Computed values

| Compound | Symmetry | System | experiment | Method | Remark | Result |
|---|---|---|---|---|---|---|
| VZrC₂ | No. 123 | - | - | MACE-MPA-0 (machine-learned potential) | - | elastic stiffness c44 126.9 GPa; Poisson's ratio (Voigt–Reuss–Hill average) 0.243; longitudinal wave velocity of the polycrystalline aggregate 8.493 km s⁻¹; transverse elastic wave velocity in the polycrystal 4.950 km s⁻¹; elastic-constant Debye temperature T_D 731.8 K |
| ordered Ta₀.₅Nb₀.₅As | No. 166 | - | - | PET-OMAD-S (machine-learned potential) | - | elastic stiffness c44 84.82 GPa; Poisson's ratio (Voigt–Reuss–Hill average) 0.392; longitudinal wave velocity of the polycrystalline aggregate 4.606 km s⁻¹; transverse elastic wave velocity in the polycrystal 1.945 km s⁻¹; elastic-constant Debye temperature T_D 250.7 K |
| YScN₂ | No. 123 | - | - | DFT (PBE) | - | elastic stiffness c44 138.7 GPa; Poisson's ratio (Voigt–Reuss–Hill average) 0.195; longitudinal wave velocity of the polycrystalline aggregate 8.317 km s⁻¹; transverse elastic wave velocity in the polycrystal 5.118 km s⁻¹; elastic-constant Debye temperature T_D 710.7 K |
| HfTa₂Nb₂N₅ | No. 139 | - | - | PET-OMAD-S (machine-learned potential) | - | elastic stiffness c44 85.53 GPa |
| ordered MgGa₀.₅In₁.₅O₄ | No. 166 | - | - | MACE-MPA-0 (machine-learned potential) | - | elastic stiffness c44 53.10 GPa; Poisson's ratio (Voigt–Reuss–Hill average) 0.307; longitudinal wave velocity of the polycrystalline aggregate 6.122 km s⁻¹; transverse elastic wave velocity in the polycrystal 3.231 km s⁻¹; elastic-constant Debye temperature T_D 462.5 K |
| LaVZn2 | P4/mmm | - | - | PET-OMat-S (machine-learned potential) | not the ground state | elastic stiffness c44 41.02 GPa; Poisson's ratio (Voigt–Reuss–Hill average) 0.327 |
| Fe₅Co₂Ni₃ | No. 123 | - | - | MACE-MPA-0 (machine-learned potential) | - | elastic stiffness c44 99.51 GPa |
| InN | - | - | nanoindentation hardness 8.8 GPa (295 K, nanoindentation on the basal faces), Debye temperature 660 K (298 K); InN (P63mc): C44 55 GPa (film, grazing-incidence inelastic x-ray scattering) | r2SCAN meta-GGA | - | elastic stiffness c44 50.60 GPa; Poisson's ratio (Voigt–Reuss–Hill average) 0.317; Vickers hardness H_V from an empirical formula 8.566 GPa; longitudinal wave velocity of the polycrystalline aggregate 5.559 km s⁻¹; transverse elastic wave velocity in the polycrystal 2.881 km s⁻¹; elastic-constant Debye temperature T_D 383.8 K |
| FeCo₃Ni₂ | No. 156 | - | - | PET-OMat-S (machine-learned potential) | - | elastic stiffness c44 69.34 GPa; Poisson's ratio (Voigt–Reuss–Hill average) 0.260; longitudinal wave velocity of the polycrystalline aggregate 5.350 km s⁻¹; transverse elastic wave velocity in the polycrystal 3.048 km s⁻¹; elastic-constant Debye temperature T_D 455.6 K |
| Na4Ca2CS2 | P4/mmm | - | - | PET-OMat-S (machine-learned potential) | - | elastic stiffness c44 15.51 GPa |
| ordered In₀.₂₅Sc₀.₂₅Al₀.₅N | No. 156 | - | - | PET-MAD-S 1.6 (machine-learned potential) | - | elastic stiffness c44 56.25 GPa |
| YPbPS | No. 123 | - | - | RPBE | - | elastic stiffness c44 26.87 GPa |
| CdCrF₄ | No. 140 | - | - | PET-OMat-S (machine-learned potential) | - | elastic stiffness c44 29.60 GPa |
| AlNbC₂ | No. 186 | - | - | PET-OMAD-S (machine-learned potential) | - | elastic stiffness c44 60.43 GPa; Poisson's ratio (Voigt–Reuss–Hill average) 0.349; longitudinal wave velocity of the polycrystalline aggregate 6.937 km s⁻¹; transverse elastic wave velocity in the polycrystal 3.340 km s⁻¹; elastic-constant Debye temperature T_D 475.0 K |
| Nb₄BPSe₂ | No. 164 | - | - | SevenNet-l3i5 (machine-learned potential) | doubtful: it relaxed to a cell whose proportions differ from the given one's by over 8% | elastic stiffness c44 50.15 GPa |
| InBP2 | R3m | - | - | PET-OMAD-S (machine-learned potential) | - | elastic stiffness c44 44.38 GPa |
| TlGa₂P₃ | No. 119 | on the lattice of TlIn2P3 | - | PET-OMat-S (machine-learned potential) | - | elastic stiffness c44 36.32 GPa; Poisson's ratio (Voigt–Reuss–Hill average) 0.088; longitudinal wave velocity of the polycrystalline aggregate 3.879 km s⁻¹; transverse elastic wave velocity in the polycrystal 2.607 km s⁻¹; elastic-constant Debye temperature T_D 282.1 K |
| TiRhAl | P3m1 | - | - | MACE-MPA-0 (machine-learned potential) | - | elastic stiffness c44 31.36 GPa; Poisson's ratio (Voigt–Reuss–Hill average) 0.360; longitudinal wave velocity of the polycrystalline aggregate 4.661 km s⁻¹; transverse elastic wave velocity in the polycrystal 2.178 km s⁻¹; elastic-constant Debye temperature T_D 295.1 K |
| Hf2TiC2N | P3m1 | - | - | PET-MAD-S 1.6 (machine-learned potential) | - | elastic stiffness c44 185.6 GPa; Poisson's ratio (Voigt–Reuss–Hill average) 0.203; longitudinal wave velocity of the polycrystalline aggregate 6.603 km s⁻¹; transverse elastic wave velocity in the polycrystal 4.031 km s⁻¹; elastic-constant Debye temperature T_D 587.2 K |
| MnFe₂Pd₉ | No. 123 | - | - | MACE-MPA-0 (machine-learned potential) | - | elastic stiffness c44 99.55 GPa |
| In2TeSe | P63mc | - | - | PET-OMAD-S+D3(BJ) (machine-learned potential) | - | elastic stiffness c44 10.86 GPa; Poisson's ratio (Voigt–Reuss–Hill average) 0.300 |
| ordered Hg₀.₅Cd₀.₅S₀.₅Se₀.₅ | No. 156 | - | - | MACE-MPA-0 (machine-learned potential) | - | elastic stiffness c44 11.58 GPa; Poisson's ratio (Voigt–Reuss–Hill average) 0.357; longitudinal wave velocity of the polycrystalline aggregate 3.168 km s⁻¹; transverse elastic wave velocity in the polycrystal 1.495 km s⁻¹; elastic-constant Debye temperature T_D 163.7 K |
| MnVPAs | No. 156 | - | - | MACE-MPA-0 (machine-learned potential) | - | elastic stiffness c44 165.4 GPa; Poisson's ratio (Voigt–Reuss–Hill average) 0.214; longitudinal wave velocity of the polycrystalline aggregate 6.123 km s⁻¹; transverse elastic wave velocity in the polycrystal 3.692 km s⁻¹; elastic-constant Debye temperature T_D 506.1 K |
| ordered Si₀.₁Ge₀.₉ | No. 160 | - | - | MACE-MPA-0 (machine-learned potential) | - | elastic stiffness c44 38.16 GPa; Poisson's ratio (Voigt–Reuss–Hill average) 0.258; Vickers hardness H_V from an empirical formula 6.523 GPa; longitudinal wave velocity of the polycrystalline aggregate 5.190 km s⁻¹; transverse elastic wave velocity in the polycrystal 2.965 km s⁻¹; elastic-constant Debye temperature T_D 344.7 K |